First-principles data

At the r2SCAN level, RuSi (Cmcm) shows a V/N of 13.1 Å³/atom.
According to r2SCAN, Ta2Zr2LiC3O2 (P2/m) has a theoretical VBM–CBM gap of 0.00 eV.
Experimentally, SiC (R3m) has a band gap of 3.02 eV (15R, 0 K). At the G0W0 with the Wannier-Mott model (from r2SCAN) level, 15R-SiC (remark: estimated for the indirect exciton, with the direct one at 4.55 eV, and with the binding by the Wannier-Mott model) shows a theoretical optical gap E_opt from G_0W_0 plus the Bethe-Salpeter equation of 3.12 eV.
At the r2SCAN level, HfCaSr3O6 (R-3c) shows a heat of formation of -3.28 eV/atom.
At the the study of doping limits (r2SCAN, against HSE06's band edges) level, ordered Sn0.5Si0.5O2 (I41/amd) shows a Fermi-level limit for hole doping, measured upward from the top of the valence band of 1.66 eV and a depth of the n-type pinning level below the bottom of the conduction band of -1.06 eV.
According to r2SCAN, AlWO4 (C2/m) has a heat of formation of -2.71 eV/atom.
In the lab, Ca2AsI (R-3m) shows a volume of 31.10 Å³/atom (diffraction). At the r2SCAN level, Ca2AsI (R-3m) shows a V/N of 31.0 Å³/atom.
According to r2SCAN, Na2Mo3S4 (P-1) has a theoretical VBM–CBM gap of 1.48 eV.
At the r2SCAN level, AlMoSc (Pnma) shows a heat of formation of -0.22 eV/atom.
According to r2SCAN, Zr2Ti3N6 (P-1) has a magnetization M of 0.00 μ_B/atom.
According to r2SCAN, TaZrCaNaO6 (P21) (elements: metals) has a ΔE for the lowest-energy site swap of two unlike atoms of 0.29 eV.
Measurements on BeSe (F-43m) find a cohesive energy of 725 kJ/mol (heats of formation). Measurements on BeSe (sphalerite, F-43m) find a density of 4.315 g/cm³. At the r2SCAN+rVV10 level, BeSe (P63mc) shows a D_calc of 4.28 g/cm³, an energy relative to the most stable decomposition products of -940 meV atom⁻¹ and a cohesive energy per atom of 4.23 eV/atom.
At the r2SCAN level, Mg2As2O7 (C2) shows a bulk modulus B0 of 116 GPa.
At the r2SCAN level, Be5CN2 (P63mc) shows a V/N of 6.9 Å³/atom.
According to r2SCAN, the (101) AuAg32Li7F40 surface (P4) (remark: perhaps lowered by a distortion) has a specific surface energy of 0.50 J/m2.
According to r2SCAN, the (01-1) Sn2(AsO4)(PO4)(OH)2·2H2O surface (P1) has a specific surface energy of 0.63 J/m2.
At the r2SCAN+rVV10 level, Al3SbTe3 (Pmn21) shows a V/N of 30.9 Å³/atom.
According to r2SCAN+rVV10, Rh3Mg2Sb2 (R3m) has a shear modulus of 70 GPa and a Young's modulus of 180 GPa.
At the r2SCAN+rVV10 level, the (301) surface of SnGe4 (I41/a) shows a specific surface energy of 1.13 J/m2.
According to r2SCAN, Re2Ti5O14 (P21/c) has a heat of formation of -2.81 eV/atom.
According to HSE06 with spin-orbit coupling where it matters, at 300 K, ordered MgTe0.5Se0.5 (P-4m2) has a HSE06 hole DOS mass of 0.68 m0.
In the lab, NiP2 (C2/c) shows a volume of 14.50 Å³/atom (diffraction). According to LDA, pyrite-type NiP2 has a V/N of 12.8 Å³/atom.
As measured, GaS (P63/mmc) has an electronic permittivity of 7.2 (in the basal plane, at 295 K, by far-infrared transmission, on a single crystal). At the r2SCAN level, β-GaS shows an ion-clamped dielectric constant (r²SCAN) of 5.52.
At the r2SCAN+rVV10 level, the (11-22) Mg4Ge2Te3 surface (P63/mmc) (remark: perhaps lowered by a distortion) shows a specific surface energy of 0.59 J/m2.